Calculations on Zr$_{27}$O$_{49}$ [P3m1] ((11$\bar{2}$0)-plane biaxial strain: -0.8%) with MACE-MPA-0 (machine-learned potential) yield a mean atomic volume of 11.9 Å3/atom.

With MACE-MPA-0 (machine-learned potential), we obtain for MnB4 [Pnnm] (-1.5% uniaxial strain along [001]) a mean atomic volume of 7.2 Å3/atom. In experiments on unstrained MnB4 (C2/m), the volume is 7.33 Å³/atom (diffraction).

Calculations on WNi4 [I4/m] (-1.5% biaxial strain in the (110) plane) with PBEsol yield a mean atomic volume of 11.1 Å3/atom. In experiments on unstrained WNi4 (I4/m), the volume is 11.67 Å³/atom (diffraction).

Calculations on CsMg$_3$ZnPAs$_2$ [Pmm2] ((010)-plane biaxial strain: -0.5%) with r2SCAN yield a mean atomic volume of 25.1 Å3/atom.